Calculations on hexagonal Sc2Co3Si (P63/mmc) with r2SCAN yield a magnetic moment per atom of 0.0 μ_B/atom. With the study of a defect (r2SCAN+rVV10, along one configuration coordinate), we obtain for S-site P in triclinic (As4S5)(S8)3 (P1) a full width at half maximum of the defect emission at 300 K of 0.29 eV and a defect electron-phonon coupling strength (Huang-Rhys S) of 7.0. With r2SCAN, we obtain for rhombohedral Zr13Hg6N8 (R-3m) a magnetic moment per atom of 0.0 μ_B/atom. With r2SCAN, we obtain for MgTi3O6 (R3) a formation energy per atom of -3.2 eV/atom. Calculations on the (10-10) hexagonal SmZr2N3 surface (P63mc) with RPBE yield a RPBE ΔE_ads(*H) of -0.72 eV. Calculations on rhombohedral Y2C (R-3m) with LDA yield a shear elastic modulus of 27 GPa and a tensile modulus of 70 GPa. With r2SCAN, we obtain for orthorhombic CoTi2Ta3O12 (Cmmm) a D_calc of 7.36 g cm⁻³, a signed distance to the hull of all other phases (positive above) of 61 meV atom⁻¹, an E_coh of 6.93 eV/atom and an electronic DOS g(E_F) of 0.33 per eV per atom. Calculations on the (0 0 1) monoclinic CuBS2 surface (P21/c) with r2SCAN+rVV10 yield a valence band maximum below the vacuum level of 5.2 eV. With r2SCAN, we obtain for Pd2SbAs2P (P2/c) a D_calc of 6.79 g cm⁻³, a signed distance to the hull of all other phases (positive above) of 84 meV atom⁻¹ and an E_coh of 3.61 eV/atom. With r2SCAN+rVV10, we obtain for the (3 1 0) orthorhombic Mo2TeI2 surface (Cmcm) a surface energy per unit area of 0.3 J/m². Calculations on the (0 1 0) orthorhombic Mo2N3 surface (Cmcm) with PBEsol yield a surface energy per unit area of 1.7 J/m². With r2SCANh, we obtain for triclinic LiSiSe2 (P-1) a formation energy per atom of -0.9 eV/atom. With r2SCAN, we obtain for monoclinic La4Ga2O9 (P21/c) a formation energy per atom of -3.2 eV/atom. With RPA, on RPBE's structures, we obtain for the (001) surface of PaPdGa4Sn (P4/mmm) (sites: 2) an E_ads^RPA(CO) of -0.52 eV. Calculations on the (1 1 1) tetragonal MnCo4Al5 surface (P4/mmm) with r2SCAN yield a surface energy per unit area of 2.3 J/m². Calculations on rhombohedral MgAl2Te2S2 (R-3m) with G0W0 with spin-orbit coupling yield a calculated bandgap energy of 3.5 eV. With r2SCAN, we obtain for cubic Ni3Rh (Pm-3m) a max. atomic moment of 0.97 μ_B, a μ_0M_s of 0.89 T, a magnitude of the spin polarisation P at the Fermi energy of 75 % and an energetic preference for ferromagnetism over the lowest-lying alternative ordering of 76 meV per magnetic atom. With r2SCAN, we obtain for tetragonal Hf2Au2H (P-4m2) a D_calc of 15.80 g cm⁻³, an E_coh of 4.97 eV/atom and an electronic DOS g(E_F) of 0.226 per eV per atom. With r2SCAN, we obtain for tetragonal Th8Tc15Si16 (P-4m2) (spin polarization neglected) an average volume per atom of 18 Å³ per atom. Calculations on the (1 3 0) tetragonal Na2NbSi4O11 surface (I4/m) with r2SCAN yield a surface energy per unit area of 1.2 J/m². With r2SCAN, we obtain for the (1 1 2) orthorhombic Mn2B surface a WF of 4.2 eV. With r2SCAN, we obtain for orthorhombic ordered Mg0.5Zn0.5As2 (F222) a hydrogenic acceptor level depth E_A − E_V of 20.5 meV, an orbit radius of an acceptor-bound hole in the hydrogenic model of 23.3 Å and a total (electronic + ionic) dielectric constant ε_0 for screening of a point charge of 14.9. With HSE06, we obtain for Cu2WO4 (C2) a calculated bandgap energy of 2.9 eV. Experimentally, Cu2WO4 (P1) has a band gap of 1.97 eV (powder, diffuse reflectance). With r2SCAN, we obtain for trigonal InSnNb2S4 (P3m1) a D_calc of 5.32 g cm⁻³, a signed distance to the hull of all other phases (positive above) of 81 meV atom⁻¹, an E_coh of 4.74 eV/atom and an electronic DOS g(E_F) of 0.45 per eV per atom.